Computed values

SCAN+rVV10 predicts that Hf₄N (space group Pm3̄m) has an atomic volume of 18 Å3/atom.
r2SCAN gives ordered Mg₀.₇₅Cd₀.₂₅S (space group P4̄3m) (uniaxial strain ∥ [001]: -2.25%, transverse dimensions constant) an avg. NN distance rNN of 2.442 Å, a shortest Mg–neighbor distance in the first coordination shell of 2.430 Å and a longest Mg–X distance (X = first-shell neighbor) of 2.430 Å.
r2SCAN gives Al7P2As4Sb (space group R3m) an atomic volume of 23 Å3/atom.
rev-vdW-DF2 predicts that alpha-N (space group Pa3̄) (at 3 gigapascals) has a calculated lowest direct band-gap energy E_dir of 6.793 eV. As measured, N2 (Pa-3) has an optical gap of 8.5 eV (film, 6 K, VUV absorption).
EAM (force field) predicts that WPdNi₂ (space group I4̄m2) has an atomic volume of 13 Å3/atom.
r2SCAN gives ordered RhAsSe₀.₅S₀.₅ (space group P2₁) a formation energy of -0.7 eV atom⁻¹.
r2SCAN+SOC gives PdAu₂Sn₄ (space group R3̄m) a density of electronic states g(E) within roughly 0.2 eV on either side of the Fermi level of 0.401 states/eV per atom.
MEAM (force field) gives Co7Al (space group Fm-3m) (+1.5% uniaxial strain along [001], other dimensions held) (remark: without LO-TO splitting) a highest phonon wavenumber at q = 0 (without LO–TO splitting) of 300 cm-1.
PBEsol predicts that half-Heusler YNiSb has an atomic volume of 21 Å3/atom. Experimentally, it has a volume of 20.96 Å³/atom (diffraction).
r2SCAN gives SiSeS (space group I2₁2₁2₁) an atomic volume of 24 Å3/atom.
SOGGA gives tetragonal LaSeF an atomic volume of 20 Å3/atom.
WC predicts that WMoRhAg (space group Pmmm) has a density of electronic states g(E) within roughly 0.2 eV on either side of the Fermi level of 0.941 states/eV per atom and a ⟨vF⟩ of 3.420 10⁵ m/s.